Calculated properties

With PBE+D4, we obtain for anti-K2NiF4-type Ca4Sb2O (under biaxial strain of -3% in the (001) plane) an energy relative to the unstrained cell of 18.38 meV/atom and a mean in-plane stress, positive in tension of -4.156 GPa.

With DFT-PBEsol, we obtain for Sc3AlN4 [Pm-3m] a lattice constant a of 4.395 Å, a density of 4.263 g/cm³ and a mean distance to the nearest neighbour of 2.197 Å.

Calculations on Sn4SeSTe2 [P2/m] with DFT-PBE yield a bulk modulus of 46 GPa.

Calculations on HfTiO4 (hafnium titanate) [P-42_1m] with DFT-PBEsol (remark: without LO-TO splitting) yield a highest zone-center phonon frequency of 801 cm⁻¹.

Calculations on HfWO5 [Pm] (+0.75% [100] uniaxial strain) with DFT-PBE yield a volume of 14.1 Å³ per atom.

With DFT-PBE, we obtain for ScVGe4 [F222] (under biaxial strain of +0.5% in the (010) plane) a density of states within about 0.2 eV of the Fermi level of 0.458 states/eV per atom, an energy relative to the unstrained cell of 0.637 meV/atom and a mean in-plane stress, positive in tension of 1.427 GPa.

Calculations on Pb2HfSnO6 [P4/mmm] with DFT-PBE yield a volume of 14.2 Å³ per atom.

Calculations on WMoS2Se2 [P-6m2] (under biaxial strain of -2.4% in the (0001) plane) with rev-vdW-DF2 yield a volume of 18.5 Å³ per atom.

Calculations on MnFeCo2Ni4 [Pmm2] (+1.2% [001] uniaxial strain) with MACE-MPA-0 (machine-learned potential) yield an energy relative to the unstrained cell of 0.866 meV/atom and a uniaxial stress, positive in tension of 2.078 GPa.

Calculations on BaSrZr2O6 [Imm2] with revPBE (remark: doubtful) yield a hole mass (harmonic mean over directions) of 2.551 m_e.

With PBE+D3(BJ), we obtain for PbGa4Te7 [P-3m1] a density of states within about 0.4 eV of the Fermi level of 0.416 states/eV per atom.

With hybrid DFT (HSE06), we obtain for RuWO5 [P4/mmm] a net magnetic moment of 0.16 μB per atom.

With TPSS, we obtain for TiTa5Ru6 [P2/m] (at 12 gigapascals) a computed band gap of 0.00 eV.

With PBE+D3(BJ), we obtain for Janus SnSSe [P3m1] ((0001) plane strained biaxially by +1.6%, remaining dimensions unchanged) an energy relative to the unstrained cell of 5.190 meV/atom and a mean in-plane stress, positive in tension of 2.133 GPa.

With SevenNet-0 (machine-learned potential), we obtain for rhombohedral elemental antimony [R-3m] a volume of 32.1 Å³ per atom. When it is measured, the volume is 30.21 Å³/atom (299 K, diffraction).

With DFT (r2SCAN), we obtain for Sr2FeVO6 [P4/mmm] (at 16 gigapascals) a net magnetic moment of 0.33 μB per atom.

Calculations on Cd2SSe [P-4m2] with rev-vdW-DF2 (remark: without LO-TO splitting) yield a highest zone-center phonon frequency of 241 cm⁻¹.

With Stillinger-Weber (force field), we obtain for Cd3ZnSSe3 [Pm] (+1.6% biaxial strain in the (001) plane) an energy relative to the unstrained cell of 4.657 meV/atom and a mean in-plane stress, positive in tension of 1.804 GPa.

Calculations on Ti2WMoS8 [P3m1] with HSEsol yield a computed band gap of 0.00 eV.

With DFT-PBEsol, we obtain for CsBaBr3 [Pnma] (using the CsPbBr3 cell parameters) a hole mass (harmonic mean over directions) of 2.176 m_e.

With HSE06@PBE, we obtain for MgZn2O3 [Imm2] (at 10 gigapascals) a computed band gap of 3.48 eV. In experiments on MgZn2O3 (alloy, P63mc), the band gap is 3.99 eV (film, optical transmission).

Calculations on FeCoNi [I4mm] (under biaxial strain of -1% in the (100) plane) with DFT (LDA) yield a net magnetic moment of 1.55 μB per atom. Measurements on unstrained Fe0.3333Co0.3333Ni0.3333 (alloy, Fm-3m) find a saturation moment per atom of 1.7 μB (5 K, SQUID magnetometry).

Calculations on Fe (elemental iron) [I4/mmm] (+0.8% [100] uniaxial strain) with DFT-PBE yield a net magnetic moment of 0.00 μB per atom. As measured, Fe (bct, I4/mmm) has a saturation moment per atom of 2.2 μB (40 K, 0.8 nm film on MgO(001), Au capped, polarised neutron reflection).

Calculations on BiSbTe3 [P3m1] (+4.5% [11-20] uniaxial strain) with rev-vdW-DF2 yield a volume of 34.1 Å³ per atom.